Calculated properties

We ran HSE06 on InAl$_{4}$As$_{2}$Sb$_{3}$ (Cm, #8) (-2% [010] uniaxial strain) and found that its a is 14.15 Å, its b-axis length is 4.188 Å, its lattice parameter c is 10.52 Å, its mass density is 4.496 g/cm³, its mean nearest-neighbor separation is 2.561 Å and its shortest In–neighbor distance in the first coordination shell is 2.759 Å.
When Ca3AsIBr2 (P4/mmm) is calculated with SevenNet-0 (machine-learned potential), the Hill-averaged shear modulus G$_{H}$ is 17.99 GPa, the Young's modulus (Voigt–Reuss–Hill average) is 46.40 GPa, the elastic stiffness constant C$_{11}$ is 78.90 GPa, the elastic stiffness constant C$_{12}$ is 12.00 GPa, the elastic stiffness constant C$_{13}$ is 15.76 GPa and the elastic stiffness constant C$_{33}$ is 86.31 GPa.
When vacancy-ordered double perovskite Rb$_{2}$TiCl$_{6}$ (Fm$\bar{3}$m, #225) is calculated with GGA-PBEsol, the atomic volume is 26.9 A^3/atom. Measurements on it find a volume of 27.13 Å³/atom (diffraction).
When Sn$_{3}$HfO$_{8}$ (Immm, #71) (using the Sn$_{3}$GeO$_{8}$ cell parameters) is calculated with HSE06, the calculated band gap E$_{g}$ is 4.37 eV.
We ran r2SCAN+D3(BJ) on AuTeH (P-1) and found that its a is 4.037 Å, its b-axis length is 6.471 Å, its lattice parameter c is 6.561 Å, its mass density is 7.502 g/cm³ and its mean nearest-neighbor separation is 1.982 Å.
We ran PET-OMAD-S (machine-learned potential) on BaCaZn2Ag2 (P-3m1) (remark: without LO-TO splitting) and found that its maximum zone-center phonon frequency (no LO-TO splitting) is 183 cm^-1.
We ran BEEF-vdW on monoclinic Ba$_{2}$BiTaO$_{6}$ (+1% [001] uniaxial strain) and found that its calculated direct band gap is 2.642 eV. In the lab, Ba2BiTaO6 (R-3) shows a band gap of 3.2 eV (film, 40 nm, optical absorption).
When GaB$_{3}$As$_{2}$BiSb (Cm, #8) is calculated with GGA-PBEsol, the N(E) within ~0.2 eV of E$_{F}$ is 0.114 states/eV per atom.
When CaF2 (Fm-3m) (started as fluorite) is calculated with GGA-PBEsol, the ΔE$_{f}$ is -3.97 eV atom⁻¹. Experiment gives it a formation enthalpy of -1220 kJ/mol (298 K).
When NaLi$_{5}$H$_{4}$At$_{2}$ (C222, #21) is calculated with GGA-PBEsol (remark: without LO-TO splitting), the maximum zone-center phonon frequency (no LO-TO splitting) is 864 cm^-1.
We ran GGA-PBEsol on PdMn$_{7}$ (Fm$\bar{3}$m, #225) ((001) plane strained biaxially by -2%) (remark: doubtful) and found that its N(E) within ~0.2 eV of E$_{F}$ is 1.160 states/eV per atom, its spin polarisation near the Fermi level is -0.42 %, its largest atomic spin magnetic moment is 1.837 μB, its E$_{strained}$ − E$_{unstrained}$ is -23.25 meV per atom and its mean in-plane stress σ$_{∥}$ (positive = tensile) is -10.19 GPa.
When SrPb$_{3}$Te$_{4}$ (Cmmm, #65) is calculated with GGA-PBEsol (remark: doubtful), the hole effective mass (harmonic mean over directions) is 0.129 m_0.
We ran HSE06 on MgZnO2 (P-6m2) (+3% biaxial strain in the (10-10) plane, other dimensions held) and found that its calculated direct band gap is 3.343 eV. In the lab, MgZnO2 (alloy, P63mc) shows a band gap of 4.5 eV (film).
We ran r2SCAN+SOC on CsSnH (Ama2, #40) ([010]–[100] shear strain: +1.5%) and found that its calculated direct band gap is 0.857 eV.
We ran PET-OMat-S+D3(BJ) (machine-learned potential) on ZnIn$_{2}$S$_{2}$Se$_{2}$ (P1, #1) (under 4 GPa) (remark: without LO-TO splitting) and found that its maximum zone-center phonon frequency (no LO-TO splitting) is 330 cm^-1.
We ran r²SCAN on AgGaI$_{4}$ (I$\bar{4}$, #82) (under 3 GPa) and found that its minimum optical phonon frequency ω$_{min}$ at the Γ point (imaginary modes negative) is 38.44 cm^-1, its average ε$_{∞}$ is 4.882, its static refractive index n(0) averaged over directions is 2.209 and its birefringence (n$_{e}$ − n$_{o}$) is 0.025.
When FeSi (Pm-3m) is calculated with PBEsol+DMFT, the calculated band gap E$_{g}$ is 0.00 eV. Experimentally, FeSi (cubic, P213) has a band gap of 0.06 eV (single crystal, electrical resistivity).
We ran HISS on Ni$_{3}$In$_{2}$Ge (P6/mmm, #191) and found that its N(E) within ~0.2 eV of E$_{F}$ is 0.357 states/eV per atom.
When Mn$_{2}$InGe (I4mm, #107) is calculated with r²SCAN (remark: without LO-TO splitting), the maximum zone-center phonon frequency (no LO-TO splitting) is 253 cm^-1.
We ran HISS+SOC on La3CaMg2 (P4/mmm) and found that its calculated band gap E$_{g}$ is 0.00 eV.
When CuPd$_{3}$ (I4/mmm, #139) is calculated with LDA (VWN), the N(E) within ~0.2 eV of E$_{F}$ is 1.361 states/eV per atom and the average Fermi velocity is 2.437 10⁵ m/s.
We ran r2SCAN+SOC on RhAs (P63/mmc) and found that its N(E) within ~0.2 eV of E$_{F}$ is 0.571 states/eV per atom and its average Fermi velocity is 5.994 10⁵ m/s.
When Cs$_{3}$Au$_{3}$P$_{2}$ (R$\bar{3}$m, #166) is calculated with PBEsol+D3 (remark: without LO-TO splitting), the maximum zone-center phonon frequency (no LO-TO splitting) is 334 cm^-1.
We ran rev-vdW-DF2 on SrSbNO2 (Ima2) and found that its calculated band gap E$_{g}$ is 0.41 eV.